Simulation summary

With GW (G₀W₀@r2SCAN), we obtain for AgZnGaS$_{3}$ [Cm, monoclinic] a calculated minimum direct band gap of 2.15 eV, a Z$_{VBM}$ of 0.77, a Z factor at the conduction band edge of 0.81, a calculated SOC-corrected band gap of 2.10 eV and a calculated min. direct gap (incl. SOC) of 2.14 eV. With HSE06, we obtain for C$_{8}$H$_{10}$CuN$_{6}$S$_{2}$ [P-1, triclinic] a calculated minimum direct band gap of 3.38 eV. Calculations on K$_{2}$VSe$_{3}$ [P-1, triclinic] with HSE06 yield a calculated minimum direct band gap of 2.19 eV. With r2SCAN+U, we obtain for Ra$_{2}$BiFeO$_{6}$ [Fm-3m, cubic] a calculated minimum direct band gap of 0.24 eV and a calculated SOC-corrected band gap of 0.27 eV. Calculations on CaCo(SeO$_{4}$)$_{2}$ [R-3, rhombohedral] with HSE06 yield a calculated minimum direct band gap of 4.47 eV. With HSE06, we obtain for Ce$_{4}$B$_{4}$At$_{5}$ [C2/m, monoclinic] a calculated minimum direct band gap of 0.43 eV. Calculations on lanthanum diphosphide [P2$_{1}$/c, monoclinic] with HSE06 yield a calculated minimum direct band gap of 1.39 eV and a calculated SOC-corrected band gap of 0.26 eV. With HSE06, we obtain for Cd2UF8 [I-42m] a calculated minimum direct band gap of 3.36 eV. With r2SCAN+rVV10, we obtain for Ba$_{5}$As$_{2}$OSe [Cmc2$_{1}$, orthorhombic] a calculated minimum direct band gap of 0.82 eV. With HSE06, we obtain for Na$_{2}$CuAuF$_{8}$ [P-1, triclinic] a calculated minimum direct band gap of 3.48 eV, a calculated SOC-corrected band gap of 3.13 eV and a calculated min. direct gap (incl. SOC) of 3.18 eV. With HSE06, we obtain for Rb$_{6}$CrF$_{12}$ [P-1, triclinic] a calculated minimum direct band gap of 2.70 eV. Calculations on Cu$_{10}$Zn$_{2}$Sb$_{4}$S$_{13}$ [I-42m, tetragonal] with r²SCAN yield a calculated minimum direct band gap of 0.87 eV and a calculated SOC-corrected band gap of 0.68 eV. With HSE06, we obtain for Ni5Nb(PO4)6 [R3] a calculated minimum direct band gap of 1.05 eV. With HSE06, we obtain for RbAg2PSe2S2 [C2] a calculated minimum direct band gap of 2.01 eV and a calculated SOC-corrected band gap of 1.83 eV. With HSE06, we obtain for Sm$_{5}$Nb$_{2}$O$_{12}$ [C2/m, monoclinic] (remark: 4f levels left out) a calculated minimum direct band gap of 1.81 eV. Calculations on Sr$_{2}$CaWO$_{6}$ [C2/m, monoclinic] with HSE06 yield a calculated minimum direct band gap of 4.58 eV, a calculated SOC-corrected band gap of 4.53 eV and a calculated min. direct gap (incl. SOC) of 4.56 eV. Experimentally, Sr2CaWO6 (P21/c) has an optical gap of 3.6 eV (at room temperature, from the onset of optical absorption) and a band gap of 3.6 eV (powder, diffuse reflectance). With HSE06, we obtain for fluorite calcium difluoride a calculated minimum direct band gap of 9.72 eV and a calculated SOC-corrected band gap of 9.45 eV. When CaF2 (Fm-3m) is measured, the smallest direct gap is 12.1 eV (far-UV reflectance) and the band gap is 12.2 eV. With HSE06, we obtain for CsDyGeBr6 [P312] (remark: 4f levels left out) a calculated minimum direct band gap of 4.47 eV. With HSE06, we obtain for TlNi$_{3}$O$_{6}$ [C2/m, monoclinic] a calculated minimum direct band gap of 1.90 eV and a calculated SOC-corrected band gap of 1.72 eV. Calculations on RbLi4NbO5 [P-1] with HSE06 yield a calculated minimum direct band gap of 5.62 eV and a calculated SOC-corrected band gap of 5.56 eV. With r2SCAN+rVV10, we obtain for Y$_{2}$ZrS$_{5}$ [Cmcm, orthorhombic] a calculated minimum direct band gap of 2.02 eV. Calculations on Tl3La2CeSe6 [C2/m] with HSE06 yield a calculated minimum direct band gap of 2.58 eV. With r2SCAN+rVV10, we obtain for P3BrCl14 [I4/m] a calculated minimum direct band gap of 2.24 eV. With HSE06, we obtain for MnTi3Sb2(PO4)6 [P1] a calculated minimum direct band gap of 1.44 eV and a calculated SOC-corrected band gap of 1.44 eV. Calculations on potassium hexafluoroaurate(V) [R-3m, rhombohedral] with HSE06 yield a calculated minimum direct band gap of 4.41 eV, a calculated SOC-corrected band gap of 4.34 eV and a calculated min. direct gap (incl. SOC) of 4.35 eV. With HSE06, we obtain for NaSrCrF6 [P21/c] a calculated minimum direct band gap of 5.96 eV. Calculations on dicesium disulfide [Immm, orthorhombic] with GW (G₀W₀@r2SCAN) yield a calculated minimum direct band gap of 4.15 eV, a Z$_{VBM}$ of 0.78, a Z factor at the conduction band edge of 0.83, a calculated SOC-corrected band gap of 3.93 eV and a calculated min. direct gap (incl. SOC) of 4.15 eV. Calculations on Na$_{2}$Co$_{2}$(C$_{2}$O$_{4}$)$_{3}$·2H$_{2}$O [P2$_{1}$/c, monoclinic] with HSE06 yield a calculated minimum direct band gap of 4.36 eV. With r2SCAN+rVV10, we obtain for TlIn$_{2}$GaSe$_{4}$ [I222, orthorhombic] a calculated minimum direct band gap of 0.39 eV and a calculated SOC-corrected band gap of 0.28 eV. Calculations on Ce$_{3}$GeO$_{8}$ [I-42m, tetragonal] with HSE06 yield a calculated minimum direct band gap of 3.41 eV, a calculated SOC-corrected band gap of 3.26 eV and a calculated min. direct gap (incl. SOC) of 3.26 eV. With HSE06, we obtain for (H$_{3}$O)(H$_{2}$)Cl·2H$_{2}$O [Cc, monoclinic] a calculated minimum direct band gap of 7.73 eV and a calculated SOC-corrected band gap of 7.60 eV. With r2SCAN+rVV10, we obtain for C$_{6}$H$_{12}$N$_{2}$O$_{5}$S [P-1, triclinic] a calculated minimum direct band gap of 3.24 eV.